Calculated properties

Fe6NiIrAl8 [I4/mmm] by GGA-PBEsol -> theoretical density 7.065 g/cm³, average nearest-neighbor distance ⟨dNN⟩ 2.459 Å, lattice constant a 5.747 Å, lattice constant c 11.41 Å, mean bond length between the Ni site and its 14 nearest neighbours 2.647 Å
P [Pa-3], at 6 GPa by r²SCAN+D3(BJ) -> theoretical density 3.832 g/cm³, average nearest-neighbor distance ⟨dNN⟩ 2.376 Å, minimum distance from P to its nearest neighbors 2.376 Å, longest P–X distance (X = first-shell neighbor) 2.376 Å, ΔV/V0 -61.66 %; vs experiment: P (white (cubic), I-43m) at ambient pressure: density = 1.82 g/cm³
orthorhombic Ti3Co2PdSi3 [Amm2] by r²SCAN -> theoretical density 6.225 g/cm³, average nearest-neighbor distance ⟨dNN⟩ 2.403 Å, lattice constant a 3.728 Å, b lattice parameter 10.38 Å, lattice constant c 6.234 Å, mean bond length between the Pd site and its 12 nearest neighbours 2.709 Å
cubic Fe2CoGe [F-43m], +2% biaxial strain in the (110) plane by GGA-PBEsol -> theoretical density 8.831 g/cm³, average nearest-neighbor distance ⟨dNN⟩ 2.428 Å, minimum distance from Co to its nearest neighbors 2.426 Å, longest Co–X distance (X = first-shell neighbor) 2.491 Å, out-of-plane strain ε⊥ for the (110) orientation -1.583 %
rhombohedral Cr2Ir2C [R-3m] by r²SCAN -> theoretical density 14.63 g/cm³, average nearest-neighbor distance ⟨dNN⟩ 2.208 Å, lattice constant a 2.734 Å, lattice constant c 26.33 Å, mean bond length between the Ir site and its 12 nearest neighbours 2.725 Å
orthorhombic FeGaIn [Pmmm] by GGA-PBEsol -> theoretical density 7.982 g/cm³, average nearest-neighbor distance ⟨dNN⟩ 2.507 Å, lattice constant a 2.793 Å, b lattice parameter 4.015 Å, lattice constant c 4.460 Å, mean bond length between the In site and its 10 nearest neighbours 2.811 Å
Cu5InF8 [C2/m] by HSE06 -> theoretical density 4.547 g/cm³, average nearest-neighbor distance ⟨dNN⟩ 1.936 Å, lattice constant a 10.00 Å, b lattice parameter 6.672 Å, lattice constant c 7.376 Å, cell angle beta (conventional cell) 119.9 degrees
hexagonal HfTaAl [P63/mmc] by r²SCAN -> theoretical density 11.77 g/cm³, average nearest-neighbor distance ⟨dNN⟩ 2.759 Å, lattice constant a 4.747 Å, lattice constant c 5.589 Å, mean bond length between the Hf site and its 11 nearest neighbours 2.934 Å
hexagonal NiCu15 [P-6m2] by r²SCAN -> theoretical density 9.229 g/cm³, average nearest-neighbor distance ⟨dNN⟩ 2.515 Å, lattice constant a 5.041 Å, lattice constant c 8.273 Å, mean bond length between the Ni site and its 12 nearest neighbours 2.519 Å
tetragonal Al4MnCu [P4/mmm] by GGA-PBEsol -> theoretical density 4.648 g/cm³, average nearest-neighbor distance ⟨dNN⟩ 2.550 Å, lattice constant a 3.156 Å, lattice constant c 8.121 Å, mean first-shell distance at the Al site 2.772 Å
rhombohedral Al7PAs2Sb4 [R3m] by r²SCAN -> theoretical density 3.875 g/cm³, average nearest-neighbor distance ⟨dNN⟩ 2.525 Å, lattice constant a 4.199 Å, lattice constant c 72.14 Å, mean bond length between the Al site and its 4 nearest neighbours 2.575 Å
rhombohedral Ir3Zn2 [R-3m] by r²SCAN -> theoretical density 16.80 g/cm³, average nearest-neighbor distance ⟨dNN⟩ 2.650 Å, lattice constant a 2.749 Å, lattice constant c 32.06 Å, mean bond length between the Zn site and its 12 nearest neighbours 2.700 Å
orthorhombic Ca3ScNSb2 [Immm] by r²SCAN -> theoretical density 4.113 g/cm³, average nearest-neighbor distance ⟨dNN⟩ 2.617 Å, lattice constant a 4.514 Å, b lattice parameter 4.721 Å, lattice constant c 16.02 Å, mean bond length between the Sc site and its 2 nearest neighbours 2.257 Å
MnGe4Se5 [Immm] by r²SCAN -> theoretical density 5.639 g/cm³, average nearest-neighbor distance ⟨dNN⟩ 2.761 Å, lattice constant a 3.950 Å, b lattice parameter 5.591 Å, lattice constant c 19.74 Å, mean bond length between the Mn site and its 6 nearest neighbours 2.749 Å
CdHgSSe [Pmm2] by GGA-PBEsol -> theoretical density 6.552 g/cm³, average nearest-neighbor distance ⟨dNN⟩ 2.580 Å, lattice constant a 4.239 Å, b lattice parameter 4.242 Å, lattice constant c 11.95 Å, mean bond length between the Hg site and its 4 nearest neighbours 2.582 Å
cubic AlYCu2 [Fm-3m] by GGA-PBEsol -> theoretical density 6.215 g/cm³, average nearest-neighbor distance ⟨dNN⟩ 2.763 Å, lattice constant a 6.380 Å, mean bond length between the Cu site and its 8 nearest neighbours 2.763 Å
cubic Zr6GeSb [Pm-3] by r²SCAN -> theoretical density 7.218 g/cm³, average nearest-neighbor distance ⟨dNN⟩ 2.816 Å, lattice constant a 5.546 Å, mean bond length between the Zr site and its 14 nearest neighbours 3.223 Å
tetragonal MnAu4Cd3 [I4/mmm] by GGA-PBEsol -> theoretical density 13.86 g/cm³, average nearest-neighbor distance ⟨dNN⟩ 2.817 Å, lattice constant a 4.685 Å, lattice constant c 12.88 Å, mean first-shell distance at the Cd site 2.999 Å
trigonal CsKZn2Sb2 [P-3m1] by GGA-PBEsol -> theoretical density 4.599 g/cm³, average nearest-neighbor distance ⟨dNN⟩ 3.008 Å, lattice constant a 4.519 Å, lattice constant c 11.15 Å, mean bond length between the Sb site and its 3 nearest neighbours 2.609 Å
hexagonal SrP [P63/mmc], started as NiAs type by r²SCAN -> theoretical density 3.308 g/cm³, average nearest-neighbor distance ⟨dNN⟩ 3.129 Å, lattice constant a 4.093 Å, lattice constant c 8.205 Å, smallest separation between any strontium atom and another atom 3.129 Å
rhombohedral InGa2B2P5 [R3m] by r²SCAN -> theoretical density 4.040 g/cm³, average nearest-neighbor distance ⟨dNN⟩ 2.150 Å, lattice constant a 3.656 Å, lattice constant c 45.88 Å, mean first-shell distance at the P site 2.219 Å
Rh4NiMn5 [P3m1] by r²SCAN -> theoretical density 8.698 g/cm³, average nearest-neighbor distance ⟨dNN⟩ 2.596 Å, lattice constant a 2.781 Å, lattice constant c 21.23 Å, mean bond length between the Mn site and its 12 nearest neighbours 2.742 Å
PtTe2O8 [C2/m] by r²SCAN+rVV10 -> theoretical density 6.137 g/cm³, average nearest-neighbor distance ⟨dNN⟩ 1.857 Å, lattice constant a 10.13 Å, lattice constant c 5.072 Å, cell angle beta (conventional cell) 105.0 degrees, mean bond length between the Te site and its 4 nearest neighbours 1.859 Å
orthorhombic MnCu5 [Cmmm] by r²SCAN -> theoretical density 8.579 g/cm³, average nearest-neighbor distance ⟨dNN⟩ 2.545 Å, lattice constant a 3.648 Å, b lattice parameter 10.85 Å, lattice constant c 3.646 Å, mean bond length between the Cu site and its 12 nearest neighbours 2.569 Å
GdSn3 [Pm-3m] by GGA-PBEsol (remark: not the ground state) -> theoretical density 8.502 g/cm³, average nearest-neighbor distance ⟨dNN⟩ 3.285 Å, lattice constant a 4.646 Å, mean bond length between the Gd site and its 12 nearest neighbours 3.285 Å; vs experiment: a = 4.67 Å (diffraction)
rhombohedral GaSb4P2As3 [R3m] by r²SCAN -> theoretical density 4.206 g/cm³, average nearest-neighbor distance ⟨dNN⟩ 2.576 Å, lattice constant a 3.838 Å, lattice constant c 78.32 Å, mean bond length between the Sb site and its 4 nearest neighbours 2.941 Å
triclinic AgCuIn2S4 [P1] by r²SCAN -> theoretical density 4.812 g/cm³, average nearest-neighbor distance ⟨dNN⟩ 2.388 Å, lattice constant a 6.928 Å, b lattice parameter 6.934 Å, lattice constant c 8.043 Å
tetragonal LaAgPb2Al [I-4m2] by r²SCAN -> theoretical density 8.612 g/cm³, average nearest-neighbor distance ⟨dNN⟩ 3.001 Å, lattice constant a 4.393 Å, lattice constant c 13.75 Å, mean bond length between the Pb site and its 5 nearest neighbours 2.934 Å
cubic K2ZrTaO6 [Fm-3m], +1.5% biaxial strain in the (001) plane by r²SCAN -> theoretical density 5.299 g/cm³, average nearest-neighbor distance ⟨dNN⟩ 2.188 Å, minimum distance from O to its nearest neighbors 1.980 Å, longest O–X distance (X = first-shell neighbor) 2.137 Å, out-of-plane strain ε⊥ for the (001) orientation -0.549 %
trigonal Ta2MoSi2C5 [P3m1], P3m1 order with 0% unlike pairs by r²SCAN -> theoretical density 7.734 g/cm³, average nearest-neighbor distance ⟨dNN⟩ 1.977 Å, lattice constant a 3.209 Å, lattice constant c 27.64 Å
rhombohedral Ni2CrAl3O8 [R-3m] by r²SCAN -> theoretical density 4.664 g/cm³, average nearest-neighbor distance ⟨dNN⟩ 1.920 Å, lattice constant a 5.673 Å, lattice constant c 14.50 Å, mean bond length between the Ni site and its 4 nearest neighbours 1.958 Å
trigonal VW3Se5Te3 [P3m1] by rVV10 -> theoretical density 8.227 g/cm³, average nearest-neighbor distance ⟨dNN⟩ 2.619 Å, lattice constant a 3.465 Å, lattice constant c 26.79 Å, mean bond length between the W site and its 6 nearest neighbours 2.658 Å